With DFT-LDA, we obtain for a neutral Ti vacancy (VTi) in TiMoSe4 (P-6m2, No. 187) (24-atom cell) (remark: doubtful) a near-Fermi-level density of states (DOS, window half-width ≈ 0.4 eV) of 0.271 states/eV per atom.

With GGA-PBE, we obtain for ordered TiSi0.5Ge0.5 (C2/m, No. 12) a near-Fermi-level density of states (DOS, window half-width ≈ 0.4 eV) of 0.600 states/eV per atom.

Calculations on neutral interstitial Ge (Ge_i) in ordered Ge0.5Si0.5C (P6_3mc, No. 186) (32-atom cell, from the pure elements) with PW91 (remark: doubtful: it includes the strain energy of another functional's geometry) yield a ΔEf of 10.47 eV.

Calculations on a film, in (110) orientation, of InAs (about 11 Å thick, with N for the outermost As) with DFT-LDA yield a work function φ of 4.85 eV.

Calculations on LiInO2(100) (I4_1/amd, No. 141) (4.3 Å film) with PBE+rVV10L yield an ionization energy of 5.50 eV.

Calculations on VCoSi (F-43m, No. 216) with GGA-PBEsol yield a directional harmonic mean hole mass ⟨1/mh*⟩⁻¹ of 0.691 mₑ.

Calculations on ordered In0.75Al0.25P(010) (Cm, No. 8) (8.3 Å film) with SevenNet-l3i5 (machine-learned potential) yield a surface energy σ of 0.64 J/m2.

Calculations on PtTe (R-3m) with r²SCAN+rVV10 yield a near-Fermi-level density of states (DOS, window half-width ≈ 0.4 eV) of 0.442 states/eV per atom.

Calculations on AuCuAl2 (P2_1/m, No. 11) with PET-MAD-S 1.6 (machine-learned potential) yield a volume of 15.6 A^3/atom.

With DFT-LDA, we obtain for h-ZrRuP (P-62m, No. 189) a volume of 14.8 A^3/atom.

When unstrained MgCl2 (P-3m1) is measured, a = 3.641, c = 5.927 Å (diffraction). Calculations on beta-MgCl2 (P-3m1, No. 164) (under +1% of biaxial strain in the (0001) plane) with rVV10 yield a lattice parameter a of 3.693 Å and a unit-cell edge length c of 5.746 Å.

Calculations on ordered In0.5Al0.5P (Pmc2_1, No. 26) with r²SCAN yield a volume of 23.0 A^3/atom.